DFT results

Crystal & Space group & System & Functional & Remark & Result & expt. \\
\hline
K7Bi9O24 & Pm & no spin & r2SCAN & - & formation energy from the elements -1.26 eV per atom & - \\
Ca2AgKBr6 & Cmc2_1 & - & r2SCAN+rVV10 & - & D_calc 3.88 g/cm3; E_hull (compound itself excluded from the hull) 21 meV per atom; cohesion energy 3.60 eV per atom & - \\
ThUSi & P21/m & - & r2SCAN & - & formation energy from the elements -0.43 eV per atom & - \\
Li6O2Te & Fd-3m & - & r2SCAN & - & D_calc 2.83 g/cm3; E_hull (compound itself excluded from the hull) 37 meV per atom; cohesion energy 3.62 eV per atom & - \\
InMo2Ta7 & Cmcm & - & r2SCAN+rVV10 & - & total magnetic moment per atom 0.00 μ_B/atom & - \\
GaInAsSb on InAs at +0.6% strain, cation first & - & - & PBEsol & - & barrier layer strain (absolute value) 0.476 % & - \\
LiCs4SiO4 & P-1 & - & PBE & - & total magnetic moment per atom 0.00 μ_B/atom & - \\
bismuth uranate (Bi2UO6) & P-3m1 & - & r2SCAN & - & computed energy band gap 1.61 eV & - \\
marcasite-type ruthenium diphosphide & Pnnm & - & r2SCAN & - & total magnetic moment per atom 0.00 μ_B/atom & - \\
hafnium triselenide (HfSe3) & P2_1/m & - & vdW-DF-cx & - & total magnetic moment per atom 0.00 μ_B/atom & - \\
ZnPbF6 (01-12) surface & R-3 & - & HSE06, with the vacuum from r2SCAN+rVV10 & - & ionisation potential at the HSE06 level 11.55 eV; HSE06 electron affinity of the most stable surface 7.42 eV & - \\
NiFeSi & Pnma & ISPIN = 1 & r2SCAN & - & computed energy band gap 0.00 eV & - \\
In6PtGe2O9 & Fm-3m & - & r2SCAN & - & formation energy from the elements -1.63 eV per atom & - \\
scandium polonide (ScPo) & P6_3/mmc & (10-10) slab & r2SCAN+rVV10 & - & vacuum work function 3.65 eV & - \\
tungstic oxide (WO3) & P4/nmm & ISPIN = 1 & r2SCAN & - & mean atomic volume 13.9 Å³ per atom & WO3 (P4/nmm): volume = 13.83 Å³/atom (diffraction) \\
silver(I) sulfide (Ag2S) & Cmcm & - & an optimally tuned hybrid with spin-orbit coupling & - & computed energy band gap 2.15 eV & Ag2S (P21/c): band gap = 0.92 eV \\
Ga2Pd2Ra & C2/c & - & r2SCAN & - & surface energy of the most stable facet and termination 0.31 J/m²; Φ (lowest-energy face, lowest-energy termination) 2.08 eV & - \\
10^17.6 cm⁻³ Na-doped SnS from growth at 295 °C and anion share 1 & - & - & VASP (PBEsol) & an upper limit & common logarithm of the compensating charge per cubic centimetre 12 & - \\
CrB-type GaLu & - & - & PBE & - & D_calc 9.06 g/cm3; E_hull (compound itself excluded from the hull) -39 meV per atom; cohesion energy 3.99 eV per atom; electronic density of states at the Fermi level N(E_F) 0.75 per eV per atom & - \\
Rh5Ca2B4 & Fmmm & - & r2SCAN & - & total magnetic moment per atom 0.00 μ_B/atom & - \\
aluminium antimonate (AlSbO4) & Cmmm & - & HSE06 & - & computed energy band gap 3.82 eV & - \\
LaCaI5 & P2/m & - & r2SCAN+rVV10 & - & total magnetic moment per atom 0.00 μ_B/atom & - \\
Ir2RhTe2Se4 & C2/m & - & PBEsol & - & total magnetic moment per atom 0.00 μ_B/atom & - \\
LiScBi & P4/nmm & - & r2SCAN+rVV10 & - & D_calc 5.61 g/cm3; E_hull (compound itself excluded from the hull) 147 meV per atom; cohesion energy 3.34 eV per atom; electronic density of states at the Fermi level N(E_F) 0.44 per eV per atom & - \\
Bi2Th (111) surface & P4/nmm & - & r2SCAN+rVV10 & - & vacuum work function 4.10 eV & - \\
Al-on-Al(100) growth (substrate temperature 235 K, deposition rate 0.1 ML/s) & - & - & PBE hop and exchange barriers with kinetic Monte Carlo & - & atoms incorporated in the seed via site exchange 0.0 % & - \\
RuIr2Si & I4/mcm & - & r2SCAN & - & D_calc 15.68 g/cm3; E_hull (compound itself excluded from the hull) 144 meV per atom; cohesion energy 6.61 eV per atom; electronic density of states at the Fermi level N(E_F) 0.87 per eV per atom & - \\
Nb2CSe2 & P3m1 & - & r2SCAN+rVV10 & - & formation energy from the elements -0.93 eV per atom & - \\
cubic strontium dichloride & - & - & HSE06 & - & computed energy band gap 6.67 eV & band gap = 7.5 eV \\
marcasite-type RuAs2 & Pnnm & - & r2SCAN & - & formation energy from the elements -0.45 eV per atom & - \\
CuInS2 grown in a hydrogen ambient (10^−2 bar, 950 °C, anion share 1, Cu share 1) with Zn at a doping level of 10^20.7 cm⁻³ and given a post-growth anneal at 400 °C & - & - & VASP (PBEsol) & hydrogen from H2 or its compound with the anion, whichever gives it the lower chemical potential & log10 of the free hole concentration p in cm⁻³ 20.80; acceptor binding energy 0.0495 eV; common logarithm of the compensating charge per cubic centimetre 19.86; log₁₀ of the solubility C_sol in cm⁻³ 21.29; μ − μ_sat -0.158 eV & - \\
LiCsCl2 & P4/nmm & - & a fit to the RPA's screening (on r2SCAN's bands) & - & screening parameter μ 1.26 Å⁻¹ & - \\